According to r2SCAN+D3(BJ), B2NP in P-6m2 has a directional harmonic mean hole mass ⟨1/m_h*⟩⁻¹ of 0.117 m₀.
According to DFT (PBE), SnSi2O6 in C2 has a cell volume per atom of 14.9 Å^3/atom.
According to DFT (PBE), SnGeSiO6 in P2 (remark: doubtful) has a directional harmonic mean hole mass ⟨1/m_h*⟩⁻¹ of 2.750 m₀.
According to DFT (PBEsol), intermetallic ThZn2 in P6/mmm ([1-100]–[11-20] shear strain: +3.6%) (remark: without LO-TO splitting) has a maximum zone-center phonon frequency (no LO-TO splitting) of 206 cm^-1.
At the PBEsol+D3(BJ) level, mercury sulfide (HgS) in P63mc ((0001) biaxial strain, ε = +2.25%) shows a calculated E_gap of 0.00 eV. In experiments on unstrained HgS (P3121), the band gap is 2.0 eV (red form).
According to PET-OMat-S (machine-learned potential), K2La2SiC3O12 in Pm ((001) biaxial strain, ε = +2.25%) has a cell volume per atom of 14.9 Å^3/atom.
According to r2SCAN meta-GGA, ordered Si0.375Ge0.625 in Pm has a ρ of 4.281 g/cm³, an average nearest-neighbour interatomic distance of 2.400 angstrom, a unit-cell parameter a of 6.830 angstrom, a lattice constant b of 3.945 angstrom, a c lattice constant of 6.832 angstrom and a lattice angle β of the conventional cell of 109.5 deg.
According to PBE+D3(BJ), Zr2N2ClBr in Pmm2 (+1.6% biaxial strain in the (001) plane) has a unit-cell parameter a of 3.623 angstrom, a lattice constant b of 4.182 angstrom, a c lattice constant of 8.240 angstrom, a ρ of 4.335 g/cm³, an average nearest-neighbour interatomic distance of 2.335 angstrom and a shortest N nearest-neighbour distance of 2.155 angstrom.
At the DFT (PBE) level, scandium yttrium nitride (ScYN2) in P4/mmm (using the ScInN2 cell parameters) (remark: doubtful) shows a C44 of 142.0 GPa, a Poisson's ratio ν_H in the Hill approximation of 0.224, an isotropic aggregate V_P of 8.964 km s⁻¹, a polycrystalline transverse sound velocity of 5.345 km s⁻¹ and a Debye temperature from elastic constants of 762.8 K.
According to vdW-DF-cx, Ga4TeSe3 in P3m1 (-2.4% uniaxial strain along [11-20]) has an electron band mass of 0.10 m₀.
At the MACE-MPA-0 (machine-learned potential) level, perovskite Ti3AlN ((001) biaxial strain, ε = +0.75%) shows a cell volume per atom of 14.2 Å^3/atom.
At the MACE-MPA-0 (machine-learned potential) level, YInOSe in R3m shows a shear modulus (VRH average) of 24.54 GPa, a modulus of elasticity (Hill average) of 63.41 GPa, a C11 of 102.0 GPa, a C12 of 39.74 GPa, a C13 of 28.41 GPa and a C33 of 71.13 GPa.
According to r2SCAN meta-GGA, barium zirconium titanium oxide (Ba3ZrTi2O9) in Pmm2 (at a pressure of 3 GPa) has a longest center-to-vertex distance in the Ba coordination polyhedron of 2.973 angstrom and a relative change in volume ΔV/V_0 of -1.983 %.
At the PET-OMat-S (machine-learned potential) level, CaRh2 in Fd-3m (at 5 GPa) (remark: without LO-TO splitting) shows a maximum zone-center phonon frequency (no LO-TO splitting) of 274 cm^-1.
At the DFT (PBEsol) level, ordered TiSi0.5Ge0.5 in Pmmm (-0.8% strain applied along the [100] axis) shows a cell volume per atom of 14.8 Å^3/atom.
At the DFT (PBEsol) level, clinopyroxene MgGeO3 in C2/c shows a cell volume per atom of 11.0 Å^3/atom. In experiments on it, the volume is 10.88 Å³/atom (293 K, diffraction).
At the DFT (PBEsol) level, h-YFeO3 in P63/mmc (spin polarisation off) shows a cell volume per atom of 11.7 Å^3/atom. Experimentally, YFeO3 (Pnma) has a volume of 11.19 Å³/atom (diffraction).
At the DFT (PBEsol) level, gallium aluminum nitride (Ga5AlN6) in Cm ((010) biaxial strain, ε = +1.6%) shows a longest center-to-vertex distance in the Al coordination polyhedron of 1.918 angstrom and an out-of-plane strain ε_⊥ for the (010) orientation of -0.819 %.
At the DFT (PBEsol) level, magnesium zinc oxide (MgZn2O3) in I-4m2 shows a cell volume per atom of 11.8 Å^3/atom.
According to DFT (PBE), ordered HfVSi1.5Ge0.5 in Pm ((001) biaxial strain, ε = +0.8%) has a calculated E_gap of 0.00 eV.
According to DFT (PBE), kesterite Ag2ZnSiSe4 (-1% strain applied along the [100] axis) has a cell volume per atom of 24.8 Å^3/atom.
At the PET-OMAD-S (machine-learned potential) level, Hg3Zn3SeTe5 in P3m1 shows a ΔH_f of -0.26 eV/atom.
According to MACE-MPA-0 (machine-learned potential), M'-YTaO4 ((001) biaxial strain, ε = +1.6%) has a cell volume per atom of 13.0 Å^3/atom. When unstrained YTaO4 (P2/c) is measured, the volume is 12.21 Å³/atom (diffraction).
At the DFT (PBEsol) level, Fe2Co3Ni3 in P-4m2 (+1.5% biaxial strain in the (001) plane) shows a net magnetization of 1.49 μB per atom.